DFT results

1. Co2Pd3 (I4/mmm): r²SCAN bulk modulus B 183 GPa
2. In₄Ga₃P₃Se₆ (#22): r²SCAN+rVV10 bulk modulus B 50 GPa
3. MnOs2O6 (P42/mnm): r²SCAN+U bulk modulus B 190 GPa
4. stannite Cu2CdSnS4 (I-42m): r²SCAN+rVV10 bulk modulus B 75 GPa
5. CaB2C2 (Cmce): r²SCAN+rVV10 bulk modulus B 137 GPa
6. rhombohedral Mn₅Al₈: r²SCAN bulk modulus B 87 GPa
7. Cr₃W₂O₁₀ (#102): r²SCAN+U bulk modulus B 239 GPa
8. LiTiCoGe (F-43m): r²SCAN bulk modulus B 151 GPa
9. Nb5CrC5 (Cm): r²SCAN bulk modulus B 237 GPa
10. Be₄NiO₅ (#31): r²SCAN bulk modulus B 216 GPa
11. Li(CF4)3(PF6) (P-1): r²SCAN+rVV10 bulk modulus B 7 GPa
12. ordered Ba₀.₂₅Sr₁.₇₅TiTcO₆ (#47): r²SCAN bulk modulus B 189 GPa
13. Sr₈CoBi₃N₃ (#123): r²SCAN+rVV10 bulk modulus B 48 GPa
14. Fe5O8 (P21/c): r²SCAN+U bulk modulus B 194 GPa
15. Th2AsON (P3m1): r²SCAN+rVV10 bulk modulus B 139 GPa
16. CaCu3HfTc3O12 (P21/m): r²SCAN+U bulk modulus B 223 GPa
17. filled skutterudite LaFe₄Sb₁₂: r²SCAN bulk modulus B 73 GPa; vs observed: bulk modulus 89 GPa (skutterudite, 298 K, 99% dense)
18. C₆₉N₄ (#146): r²SCAN+rVV10 bulk modulus B 159 GPa
19. Cr(NH₃)₄O(OH)·2H₂O (#8): r²SCAN+rVV10 bulk modulus B 26 GPa
20. Li₂HfTeO₆ (#146): r²SCAN+rVV10 bulk modulus B 142 GPa
21. CoH (#194): r²SCAN bulk modulus B 221 GPa
22. BaB₅O₄ (#31): r²SCAN bulk modulus B 149 GPa
23. Mn2Pd (Cmmm): r²SCAN bulk modulus B 117 GPa
24. ordered TiMn₂Sn₀.₅Ge₀.₅ (#123): PBEsol bulk modulus B 199 GPa
25. Pt₈ReO₄(PO₄)(SO₄)₆ (#3): r²SCAN bulk modulus B 34 GPa
26. InSe (I4/mcm): r²SCAN+rVV10 bulk modulus B 30 GPa; vs observed: InSe (3-layer polytype, R3m): bulk modulus 24 GPa (single crystal, single-crystal X-ray diffraction under pressure)
27. Ti₂C (#224): r²SCAN bulk modulus B 135 GPa
28. ZrMoN₂ (#194): r²SCAN bulk modulus B 292 GPa
29. AlN (R-3m): r²SCAN bulk modulus B 159 GPa; vs observed: AlN (4-coordinated, P63mc): bulk modulus 194 GPa
30. Zr₃GeO₈ (#121): r²SCAN bulk modulus B 218 GPa
31. MnFeAs (#189): r²SCAN bulk modulus B 85 GPa
32. Fe3NiGe4 (R3): r²SCAN bulk modulus B 118 GPa